Crystal & Symmetry & Case & measured & Functional & Atomic volume [A^3/atom] \\
\hline
Ti2GeAsTe2 & P-4m2, #115 & - & - & LDA & 20.0 \\
AlTe & Fm-3m & - & - & PET-OMat-S (machine-learned potential) & 25.1 \\
monoclinic LaNbO4 & - & (001) in-plane biaxial strain of -1.2% & unstrained LaNbO4 (C2/c): volume = 13.85 Å³/atom (diffraction) & PET-OMAD-S (machine-learned potential) & 13.8 \\
potassium hafnium hydride (K2HfH6) & P-62m, #189 & - & - & rSCAN & 12.3 \\
Nb-Ni-Al compound NbNi6Al & P-6m2, #187 & - & - & r²SCAN & 11.5 \\
lanthanum manganese iron silicide (LaMnFeSi2) & I-4m2, #119 & - & - & HSE03 & 18.7 \\
titanium palladium platinum germanide (Ti4PdPt3Ge4) & P-43m, #215 & - & - & r²SCAN & 17.5 \\
Sn-Pb compound SnPb3 & Pm-3m, #221 & - & - & LDA & 28.2 \\
Sn2Ge5Si & R3m & - & - & HSE03 & 25.6 \\
Al-Zr compound AlZr3 & Pmm2, #25 & - & AlZr3 (Pm-3m): volume = 21.18 Å³/atom (diffraction) & r²SCAN & 21.5 \\
LaIr2GeSi & I4mm, #107 & - & - & PET-OMat-S (machine-learned potential) & 18.4 \\
barium thallium oxide (Ba2Tl2O5) & Ima2, #46 & (001) in-plane biaxial strain of -2.4% & unstrained Ba2Tl2O5 (Pnma): volume = 18.17 Å³/atom (diffraction) & r²SCAN & 17.8 \\